First-principles data

| formula | space group | system | expt. | method | remark | result |
|---|---|---|---|---|---|---|
| alpha-SnO | - | 2D slab, 3L | - | PBEsol+D3(BJ) | - | cleavage energy 1.0 J m⁻² |
| hexagonal ZrNbN2(11-20) surface | P-6m2, no. 187 | 9.1 Å thick | - | AM05 | doubtful: it includes the strain energy of another functional's geometry | surface energy per unit area 2.7 J m⁻² |
| Sc2In2AlN5 | Imm2 | - | - | SevenNet-0 (machine-learned potential) | - | V/N 12 Å³ per atom |
| rhombohedral Mg2LaTaO6 | R-3, no. 148 | - | - | DFT-PBEsol | - | lattice parameter along the a axis 5.567 Å; lattice parameter c 14.28 Å |
| tetragonal ordered Hg0.25Zn0.75S | P-4m2, no. 115 | Va_Hg×, 32-atom supercell, +1.2% in-plane biaxial strain, (001)-oriented in the ordered crystal's frame, pure-element reservoirs | - | DFT-PBEsol | - | ΔE_f 2.6 eV |
| tetragonal SrCo2As2(101) surface | I4/mmm, no. 139 | 3.7 Å thick | - | DFT-PBEsol | - | net spin moment 0.4 Bohr magnetons per atom |
| Zn2GeP2Cl2 | C2 | sheet, 1 layer | - | PBE+D3(BJ) | - | avg. NN distance r_NN 2.284 Å; vertical distance between the top and bottom atoms 3.085 Å; lattice parameter along the a axis 5.352 Å; lattice constant b 5.468 Å |
| rhombohedral Cu2Al3(10-11) surface | R-3m, no. 166 | 9.8 Å thick | - | DFT-PBE | - | avg. NN distance r_NN 2.525 Å; vertical distance between the film's topmost and bottommost nuclei 8.452 Å; minimum atomic pair distance r_min 2.455 Å |
| beta-V2O5 | P21/m, no. 11 | 2D slab, 2L | - | HSEsol | - | ionization potential (IP) 9.9 eV |
| orthorhombic ordered Mg0.25Zn0.75O | I222, no. 23 | N_O, (100)-oriented, in-plane biaxial strain of -1.5%, 1 of 16 sites doped | Mg0.25Zn0.75O (alloy, P63mc): band gap 3.83 eV (film, optical absorption) | DFT-PBE | - | calculated largest energy gap near the Fermi level 0.868 eV; calculated HOMO-LUMO gap 0.000 eV |
| RuIrGeSi | P4mm | - | - | DFT-PBEsol | - | lattice parameter along the a axis 2.899 Å; lattice parameter c 6.369 Å; ρ_calc 12.22 g/cc; avg. NN distance r_NN 2.537 Å; minimum atomic pair distance r_min 2.486 Å |
| Mg3AsSb | Pmm2 | - | - | PBEsol+D3(BJ) | - | calculated energy gap 0.4 eV |
| Sc2AlInO6 | R3 | - | - | DFT-PBEsol | - | static relative permittivity 16 |
| trigonal MgZn2Te3 | P3m1, no. 156 | - | - | DFT-PBEsol | - | lattice parameter along the a axis 4.364 Å; lattice parameter c 10.80 Å; ρ_calc 5.016 g/cc; avg. NN distance r_NN 2.651 Å; minimum atomic pair distance r_min 2.627 Å |
| rhombohedral ZnZrO3(11-20) surface | R3c, no. 161 | 7.9 Å thick | - | revPBE | - | ionization potential (IP) 6.0 eV |
| orthorhombic VW2NbS8 | Pmm2, no. 25 | P_S (site 3 of 4), substituted fraction x = 1/16 | - | vdW-DF | doubtful: it includes the strain energy of another functional's geometry | ΔE_sub 1.9 eV |
| Nb2AsP | Imm2 | (010) surface, 3.4 Å film | - | DFT (LDA) | - | E_vac − E_CBM 5.0 eV |
| LiBiF6 | R-3 | Mo substituting for Bi, 1 in 4 | - | DFT-PBE | - | total magnetic moment per cell 0.922 Bohr magnetons; largest atomic spin magnetic moment 0.274 Bohr magnetons |
| cubic ordered Ge0.25Si0.75C | P-43m, no. 215 | - | - | PW91 | - | calculated energy gap 1.7 eV |
| trigonal HfMoC | P3m1, no. 156 | Va_Mo×, supercell of 27 atoms | - | WC | - | average DOS within approximately ±0.4 eV of the Fermi level 0.604 states/eV per atom |
| MgGeO3 ilmenite(11-20) surface | - | 9.8 Å thick | - | DFT (LDA) | - | surface energy per unit area 1.8 J m⁻² |
| trigonal In3GaSe2S2 | P3m1, no. 156 | Ge_In (next to 1 Ga and 3 S), x_Ge = 16.7% | - | r²SCAN+D3(BJ) | - | calculated largest energy gap near the Fermi level 0.260 eV; calculated HOMO-LUMO gap 0.000 eV |
| tetragonal ordered In0.5Ga0.5N | P-4m2, no. 115 | In_Ga×, 32-atom supercell, referenced to the pure elements | - | MACE-MPA-0 (machine-learned potential) | - | ΔE_f 1.1 eV |
| monoclinic SnGeS2Se2 | Pm, no. 6 | 2D slab, 2L | - | r²SCAN+D3(BJ) | doubtful | E_vac − E_CBM 6.0 eV |
| cubic Ni(001) surface | Fm-3m, no. 225 | 13.9 Å thick | - | DFT-PBE | - | net spin moment 0.6 Bohr magnetons per atom |
| 4H-SnS2 | P63mc, no. 186 | 2D slab, 4L | SnS2 (P-3m1): ionisation energy 6.44 eV (single crystal, 300 K, slight surface contamination, possible band bending, XPS) | PBEsol+D3 | doubtful | ionization potential (IP) 6.3 eV |
| trigonal BaCd2P2(10-11) surface | P-3m1, no. 164 | 6.9 Å thick | - | RPBE | - | ionization potential (IP) 3.4 eV |
| tetragonal NaAlSi(100) surface | P4/nmm, no. 129 | 8.2 Å thick | - | PBE+D3(BJ) | - | ionization potential (IP) 3.5 eV |
| Bi4S3Te3 | C2/m | sheet, 2 layers | - | DFT (LDA) | - | ionization potential (IP) 5.6 eV |
| tetragonal LaC2 | - | Y_La, substituted fraction x = 1/8 | - | DFT-PBE | - | average DOS within approximately ±0.4 eV of the Fermi level 0.319 states/eV per atom |
| hexagonal CrSe | P63/mmc, no. 194 | - | - | DFT-PBEsol | not the ground state | net spin moment 1.6 Bohr magnetons per atom |
| MoReS4 | - | 2D slab, +1.6% in-plane biaxial strain | - | WC | - | workfunction 4.5 eV |